## NaLaTi2O6 (sodium lanthanum titanate) in Pmn21, orthorhombic, neutral missing O atom (VO) (site 2 of 4), 40-atom host supercell
r²SCAN results
remark: doubtful: the moment doesn't fit the electron count, so bands are partly filled on this k-mesh
theoretical widest gap near the Fermi level: 2.346 eV
theoretical gap between filled and empty levels: 0.000 eV

## RuLi4H6 in R-3c, rhombohedral, neutral missing H atom (VH), 44-atom host supercell
HSE results
theoretical widest gap near the Fermi level: 1.679 eV
theoretical gap between filled and empty levels: 1.679 eV
net spin moment of the cell: 1 μB
largest spin moment on one atom: 0.178 μB

## MnTiVSe4 in P1, Cd substituting for Ti, 1 in 4
SCAN+rVV10 results
theoretical widest gap near the Fermi level: 0.368 eV
theoretical gap between filled and empty levels: 0.368 eV

## GaIn3S4 in P2/m, monoclinic, Te replacing S (TeS) (site 1 of 4), substitution level 1/16
DD-RSH-CAM results
theoretical widest gap near the Fermi level: 2.171 eV
theoretical gap between filled and empty levels: 2.171 eV

## Re6Cs4Se13 in C2/c, monoclinic, Os replacing Re (OsRe) (site 2 of 3), substitution level 1/12
AM05 results
remark: doubtful: the run may have ended in a false, metastable or unconverged electronic or spin state
theoretical widest gap near the Fermi level: 0.726 eV
theoretical gap between filled and empty levels: 0.000 eV

## NaAgF4 in I4/mcm, neutral O interstitial, 24-atom cell
DD-PBE0 results
remark: doubtful
theoretical widest gap near the Fermi level: 4.755 eV

## GeCu2O4 in C2/c, Ti substituting for Ge, 1 in 4
r²SCAN0 results
theoretical widest gap near the Fermi level: 4.748 eV
theoretical gap between filled and empty levels: 4.748 eV
net spin moment of the cell: 0.000 μB
largest spin moment on one atom: 0.797 μB

## chalcopyrite magnesium silicon arsenide in I-42d, tetragonal, Cu replacing Mg (CuMg), substitution level 1/16
r²SCANh results
theoretical widest gap near the Fermi level: 1.196 eV
net spin moment of the cell: 1 μB
largest spin moment on one atom: 0.218 μB
experiment: undoped MgSiAs2 (I-42d): band gap 1.83 eV

## skippenite (Bi2Se2Te) in R-3m, rhombohedral
HSEsol results
theoretical widest gap near the Fermi level: 1.235 eV
theoretical gap between filled and empty levels: 1.235 eV
experiment: Bi2Se2Te (alloy, R-3m): band gap 0.25 eV (ARPES at 10-80 K)

## KLaS2 in R-3m
evGW@r²SCAN results
theoretical widest gap near the Fermi level: 5.273 eV
theoretical gap between filled and empty levels: 5.273 eV
experiment: KLaS2 (R-3m): band gap 3.82 eV (doped, band edge in photoluminescence excitation)

## LaSe2 (lanthanum diselenide) in C2/m, monoclinic
TPSSh results
theoretical widest gap near the Fermi level: 1.473 eV
theoretical gap between filled and empty levels: 1.473 eV
experiment: LaSe2 (P21/c): band gap 1.06 eV (film, optical transmission)

## MgK2Cl2I2 in I4/mmm, tetragonal, neutral missing Mg atom (VMg), 35-atom host supercell
HSE results
theoretical widest gap near the Fermi level: 4.573 eV
net spin moment of the cell: 2 μB

## Al3InP3As in R3m, rhombohedral
DD-PBE0 results
theoretical widest gap near the Fermi level: 1.903 eV
theoretical gap between filled and empty levels: 1.903 eV

## GeS2 in I-42d
r²SCAN0 results
theoretical widest gap near the Fermi level: 4.623 eV
theoretical gap between filled and empty levels: 4.623 eV
experiment: GeS2 (amorphous): optical gap 3.15 eV

## Rb3TeF in Pm-3m, As substituting for Te, 1 in 7
HSE results
theoretical widest gap near the Fermi level: 1.837 eV
theoretical gap between filled and empty levels: 0.000 eV
net spin moment of the cell: 1 μB
largest spin moment on one atom: 0.807 μB

## SnS in P21/m, neutral O interstitial, 32-atom cell
HSE results
theoretical widest gap near the Fermi level: 1.044 eV
theoretical gap between filled and empty levels: 1.044 eV
experiment: undoped SnS (phase not stated): band gap 1.1 eV (indirect, bulk)